Simulation summary

AgCuAl$_{2}$Se$_{4}$ (space group #82)
functional: LC-ωPBE
remark: without LO-TO splitting
top optical phonon: 393 cm⁻¹

CdCu$_{4}$S$_{4}$Se (space group #160)
functional: DFT (r2SCAN)
remark: without LO-TO splitting
top optical phonon: 316 cm⁻¹

SbB$_{3}$N$_{4}$ (space group #115)
functional: GFN1-xTB (tight binding)
remark: without LO-TO splitting
top optical phonon: 1006 cm⁻¹

MgHfSiO5 (space group Cc)
functional: r2SCAN+D3(BJ)-ATM
remark: without LO-TO splitting
top optical phonon: 1002 cm⁻¹

MnRh$_{2}$Al$_{3}$ (space group #123), ε$_{biax}$ = +0.75% in the (001) plane
functional: hybrid DFT (HSE06)
remark: without LO-TO splitting
top optical phonon: 390 cm⁻¹

CdNbPt$_{2}$ (space group #123)
functional: BEEF-vdW
remark: without LO-TO splitting
top optical phonon: 216 cm⁻¹

InGaSe$_{2}$ (space group #156), +3% shear, axes [11$\bar{2}$0] and [0001]
functional: r2SCAN+D3(BJ)
remark: without LO-TO splitting
top optical phonon: 270 cm⁻¹

NiCu (space group Pm-3m), on the lattice of PdCu
functional: PET-OMat-S (machine-learned potential)
remark: without LO-TO splitting
top optical phonon: 175 cm⁻¹

CdZn$_{4}$O$_{5}$ (space group #160)
functional: DFT (PBEsol)
remark: without LO-TO splitting
top optical phonon: 567 cm⁻¹

CsKNaSb (space group #164), uniaxially strained by -1.5% along [11$\bar{2}$0]
functional: PET-OMat-S (machine-learned potential)
remark: without LO-TO splitting
top optical phonon: 146 cm⁻¹

Te$_{2}$Se (space group #160), ε$_{biax}$ = +1.2% in the (0001) plane
functional: r2SCAN+D3(BJ)
remark: without LO-TO splitting
top optical phonon: 198 cm⁻¹

AgNaSn2Br6 (space group R3)
functional: SevenNet-0 (machine-learned potential)
remark: without LO-TO splitting
top optical phonon: 162 cm⁻¹

Mg$_{3}$Zn$_{2}$Se$_{2}$Te$_{3}$ (space group #44)
functional: DFT (r2SCAN)
remark: without LO-TO splitting
top optical phonon: 314 cm⁻¹

ZnAlAsO (space group Pca21)
functional: DFT (PBEsol)
remark: without LO-TO splitting
top optical phonon: 619 cm⁻¹

SrMg$_{2}$Ti$_{2}$O$_{7}$ (space group #44), P = 8 GPa
functional: DFT (PBEsol)
remark: without LO-TO splitting
top optical phonon: 822 cm⁻¹

Ti$_{4}$GaSn (space group #187), ε$_{biax}$ = -4.5% in the (11$\bar{2}$0) plane
functional: PET-OMAD-S (machine-learned potential)
remark: without LO-TO splitting
top optical phonon: 366 cm⁻¹

BeHg$_{3}$TeS$_{3}$ (space group #160)
functional: HSE12
remark: without LO-TO splitting
top optical phonon: 500 cm⁻¹

InGaS2 (space group P21/m), +2.4% biaxial strain in the (010) plane, other dimensions held
functional: hybrid DFT (HSE06)
remark: without LO-TO splitting
top optical phonon: 424 cm⁻¹

Sc3AlO6 (space group P-3m1)
functional: DFT (PBEsol)
remark: without LO-TO splitting
top optical phonon: 693 cm⁻¹

NbMoN (space group #129), ε$_{biax}$ = -1% in the (001) plane
functional: DFT (r2SCAN)
remark: without LO-TO splitting
top optical phonon: 575 cm⁻¹

Mg$_{2}$Zn$_{3}$Al (space group #166), under biaxial strain of +1.6% in the (0001) plane, other dimensions fixed
functional: DFT (PBEsol)
remark: without LO-TO splitting
top optical phonon: 337 cm⁻¹

LiTaSe2 (space group P-6m2)
functional: DFT (PBEsol)
remark: without LO-TO splitting
top optical phonon: 266 cm⁻¹

monoclinic Cu2SiS3 (space group Cc), +1.8% shear strain between [010] and [100]
functional: DFT (r2SCAN)
remark: without LO-TO splitting
top optical phonon: 555 cm⁻¹

PdSe2 (space group P21/c), +1% biaxial strain in the (001) plane
functional: r2SCAN+rVV10
remark: without LO-TO splitting
top optical phonon: 262 cm⁻¹
measured: unstrained PdSe2 (orthorhombic puckered pentagonal layered, Pbca): highest zone-centre phonon = 271.5 cm⁻¹ (300 K, Raman)